We ran HSE06 on trigonal LaTiBiO6 [P312] and found that its theoretical E_gap is 2.99 eV.
We ran PBEsol on Cu2CoMnO4 [I-4m2] and found that its theoretical E_gap is 0.00 eV.
We ran PBE on orthorhombic HfMnO2S2 [Cmmm] (at 16 GPa) and found that its theoretical E_gap is 0.00 eV.
When orthorhombic lanthanum scandium oxide (-1.5% uniaxial strain along [001]) is calculated with HSE06, the theoretical E_gap is 5.95 eV. As measured, unstrained LaScO3 (Pnma) has a band gap of 6.0 eV (onset of optical conductivity).
When AlInGa2S6 [R3] is calculated with TPSS, the theoretical E_gap is 1.18 eV.
When orthorhombic Ni2GeSi [Pmc2_1] (-1.5% biaxial strain in the (100) plane) is calculated with RPBE, the theoretical E_gap is 0.00 eV.
We ran GW (G0W0@LDA) on InGaAlP3 [P3m1] (+2.4% shear strain between [1-100] and [0001]) and found that its theoretical E_gap is 1.60 eV.
When rock salt rubidium hydride is calculated with r2SCAN, the theoretical E_gap is 3.32 eV. Experimentally, it has a band gap of 4.91 eV (powder, optical transmission).
When cubic sodium monoxide [Pn-3m] is calculated with PBE, the theoretical E_gap is 0.67 eV.
When hexagonal MgReN2 [P6_3/mmc] is calculated with r2SCAN, the theoretical E_gap is 0.00 eV.
When tetragonal Hf2TiCN2 [I4mm] (+1% biaxial strain in the (001) plane, other dimensions held) is calculated with PBEsol, the theoretical E_gap is 0.00 eV.
We ran HSEsol on orthorhombic Pb2ScVO6 [Amm2] and found that its theoretical E_gap is 2.99 eV.
We ran r2SCAN on orthorhombic disilicon dinitride oxide [Cmc2_1] (-3.6% biaxial strain in the (010) plane) and found that its theoretical E_gap is 6.07 eV.
When trigonal VWSSe3 [P3m1] is calculated with PBE+D3(BJ), the theoretical E_gap is 0.00 eV.
When InSc4N5 [I4/m] is calculated with HSE06, the theoretical E_gap is 2.02 eV.
We ran r2SCAN on orthorhombic gallium orthoniobate [Cmmm] and found that its theoretical E_gap is 2.07 eV.
We ran LDA on trigonal InGa3TeSe3 [P3m1] (+1% uniaxial strain along [11-20]) and found that its theoretical E_gap is 0.00 eV.
We ran WC on cubic trimolybdenum heptaantimonide [Im-3m] and found that its theoretical E_gap is 0.00 eV.
We ran PBE on orthorhombic HfZr2Ni3Al3 [Amm2] and found that its theoretical E_gap is 0.00 eV.
When KF [Fm-3m] is calculated with optB88-vdW, the theoretical E_gap is 6.27 eV. Experimentally, it has a band gap of 10.8 eV (rock salt, mostly low-temperature values).
We ran PBE on orthorhombic KLaRu2O6 [Amm2] (+3.6% biaxial strain in the (001) plane) and found that its theoretical E_gap is 0.00 eV.
We ran PBEsol on monoclinic Ir2PtNiAl4 [Pm] and found that its theoretical E_gap is 0.00 eV.
When tetragonal InScPBr [P4mm] is calculated with LDA (VWN), the theoretical E_gap is 0.00 eV.
We ran r2SCAN0 on monoclinic cobaltous chloride [C2/m] and found that its theoretical E_gap is 5.55 eV. Measurements on CoCl2 (R-3m) find an optical gap of 3.35 eV (single crystal, charge-transfer absorption edge).